DFT results

Task: estimate the PET-OMAD-S (machine-learned potential) result for orthorhombic Fe2CoAl2Ga2 (#69) (-3% biaxial strain in the (001) plane).
Answer: volume 12 Å³ per atom

Q: What does PBEsol give for Y2Mo2O7 pyrochlore (at 15 GPa)?
A: The volume is 11 Å³ per atom.
When Y2Mo2O7 (Fd-3m) at ambient pressure is measured, the volume is 12.17 Å³/atom (diffraction).

Q: What does revPBE0 give for cubic TiMnRhGe (#216)?
A: The volume is 13 Å³ per atom.

Task: estimate the r2SCAN result for orthorhombic NiGe (Pnma) (+2% biaxial strain in the (001) plane).
Answer: volume 14 Å³ per atom
In the lab, unstrained NiGe (Pnma) shows a volume of 13.40 Å³/atom (diffraction).

Task: estimate the PET-OMat-S (machine-learned potential) result for thortveitite-type manganese(II) pyrovanadate.
Answer: volume 13 Å³ per atom
In experiments on Mn2V2O7 (C2/m), the volume is 12.85 Å³/atom (diffraction).

Task: estimate the SevenNet-0 (machine-learned potential) result for RuCo2GeSi2 (Amm2).
Answer: volume 12 Å³ per atom

Task: estimate the vdW-DF3-opt1 result for hexagonal MgSc2HfO6 (#187).
Answer: volume 12 Å³ per atom

Task: estimate the rigid-ion Morse (force field) result for orthorhombic BaGd2NiO5 (#71).
Answer: volume 14 Å³ per atom
In experiments on it, the volume is 14.07 Å³/atom (diffraction).

Q: What does MACE-MPA-0 (machine-learned potential) give for MnNi5Cu2 (I4/mmm) (at 12 GPa)?
A: The volume is 11 Å³ per atom.

Task: estimate the rev-vdW-DF2 result for rhombohedral Ni2SSe2 (#166) (at 3 GPa).
Answer: volume 15 Å³ per atom

Q: What does LDA give for trigonal NiCu (#156) (at 4 GPa)?
A: The volume is 10 Å³ per atom.

Q: What does PBEsol give for trigonal ordered Hf0.5Ti2.5C2 (#156) (at 12 GPa)?
A: The volume is 12 Å³ per atom.

Q: What does PBEsol give for orthorhombic Y7Ni2TeSe (#44) (+1% uniaxial strain along [001])?
A: The volume is 25 Å³ per atom.

Task: estimate the PBEsol result for SnTiO3 (R-3c).
Answer: volume 12 Å³ per atom

Task: estimate the r2SCAN+D4 result for C8H26Al2N4 (P-1) (remark: doubtful: the cell isn't fully relaxed).
Answer: volume 8 Å³ per atom

Task: estimate the PBEsol result for rhombohedral La2TiNiO6 (#148).
Answer: volume 12 Å³ per atom